Computed values

crystal; symmetry; case; theory; remark; result; expt.
PrPt5; Cmmm; -; N12; -; magnetic moment 0.36 μB/atom; -
TlInF2; Imma; -; rVV10; -; average volume per atom 20.9 A^3/atom; -
EuY2O4I; P4/mmm; -; r2SCAN meta-GGA; -; magnetic moment 0.75 μB/atom; -
YNi2Ge (yttrium nickel germanide); P6_3/mmc; -; HSE06 hybrid DFT; -; electronic DOS in a window of about ±0.2 eV centered on the Fermi energy 0.479 states/eV per atom; -
M'-type gadolinium tantalate; -; +4.5% shear, axes [010] and [100]; DFT (PBEsol); -; "largest local magnetic moment (spin contribution) 6.869 Bohr magnetons; E(ε) − E(0) 5.608 meV/atom; tangential stress 3.199 GPa"; -
W3Nb2MoRu3Ni3; P-1; -; DFT (PBEsol); -; average volume per atom 14.0 A^3/atom; -
Fe2Al; I4/mcm; -; SevenNet-l3i5 (machine-learned potential); without LO-TO splitting; highest optical phonon frequency at Γ 546 cm^-1; -
ZrO2; R-3m; -; r²SCAN+D3(BJ); -; calculated direct gap E_g,dir 4.674 eV; ZrO2 (monoclinic, P21/c): smallest direct gap 5.3 eV (electron energy loss spectroscopy)